DFT results

compound & symmetry & case & expt. & theory & remark & result \\
\hline
ilmenite ZnSnO3 & - & - & band gap 3.7 eV (powder, optical absorption) & LAK & - & theoretical widest gap near the Fermi level 2.554 eV; theoretical gap between filled and empty levels 2.554 eV \\
trigonal SrBi2O6 & P-31m, no. 162 & strontium-site barium, 1/6 substitution & undoped SrBi2O6 (P-31m): optical gap 2.0 eV (diffuse reflectance) & PBEsol & - & theoretical widest gap near the Fermi level 1.326 eV; theoretical gap between filled and empty levels 1.326 eV \\
hexagonal CsPbCO3F & P-6m2, no. 187 & carbon-site germanium, 1/6 substitution & undoped CsPbCO3F (P-6m2): band gap 4.1 eV (experimental value quoted from Tran et al. 2014) & r²SCAN0 & doubtful: the cell's symmetry or starting geometry may have kept it from a lower structure & theoretical widest gap near the Fermi level 5.818 eV; theoretical gap between filled and empty levels 5.818 eV \\
tetragonal CsCaHF2 & P4/mmm, no. 123 & cesium-site barium, 1/8 substitution & - & HSE06 & - & theoretical widest gap near the Fermi level 5.233 eV; theoretical gap between filled and empty levels 0.000 eV \\
monoclinic Sr3CaSn4O12 & Pm, no. 6 & - & - & HSE06 & - & theoretical widest gap near the Fermi level 3.741 eV; theoretical gap between filled and empty levels 3.741 eV \\
orthorhombic CdSnGe2O7 & Imma, no. 74 & germanium-site silicon (site 1 of 2), 1/8 substitution & - & HSE06 & - & theoretical widest gap near the Fermi level 2.578 eV; theoretical gap between filled and empty levels 2.578 eV \\
monoclinic MgAu2F8 & P21/c, no. 14 & - & - & DD-r²SCANH & - & theoretical widest gap near the Fermi level 6.738 eV; theoretical gap between filled and empty levels 6.738 eV \\
triclinic Mg2CdZn2Te5 & P1, no. 1 & - & - & HSE06 & - & theoretical widest gap near the Fermi level 2.173 eV; theoretical gap between filled and empty levels 2.173 eV \\
Ga2AlTe3 & C2/m & - & - & r²SCAN+D3(BJ) & - & theoretical widest gap near the Fermi level 1.554 eV; theoretical gap between filled and empty levels 1.554 eV \\
SiO2 & R-3 & Ga substituting for Si, 8.33% Ga & undoped SiO2 (phase not stated): band gap 9.0 eV (300 K) & r²SCAN0 & - & theoretical widest gap near the Fermi level 5.374 eV; theoretical gap between filled and empty levels 2.876 eV; net spin moment of the cell 1 μB; largest spin moment on one atom 0.529 μB \\
monoclinic ZrSe2Br2 & C2/m, no. 12 & neutral selenium vacancy (site 2 of 2), supercell of 30 atoms & - & r²SCAN+D3(BJ) & - & theoretical widest gap near the Fermi level 1.525 eV; theoretical gap between filled and empty levels 1.525 eV \\
chalcopyrite CuAlS2 & - & - & band gap 3.5 eV (optical absorption and thermoreflectance) & DD-RSH-CAM & - & theoretical widest gap near the Fermi level 3.783 eV; theoretical gap between filled and empty levels 3.783 eV \\